mBEEF gives an As atom occupying a Te lattice site in Hg$_{3}$Se$_{2}$Te (#25) (1/4 substitution) a substitution energy E$_{sub}$ of 1.01 eV.

vdW-DF3-opt1 gives the (100) facet of YGe$_{3}$ (#63) (10.0-Å-thick slab) a work function φ of 4.32 eV.

r²SCAN+D3(BJ) gives a sheet of SbP (R3m) (2 layers) (remark: doubtful) a work function φ of 3.65 eV.

r2SCAN predicts that Mg$_{2}$GeO$_{4}$ (magnesium orthogermanate) (#164) has an average volume per atom of 11.0 Å^3/atom. In the lab, Mg2GeO4 (Fd-3m) shows a volume of 10.01 Å³/atom (diffraction).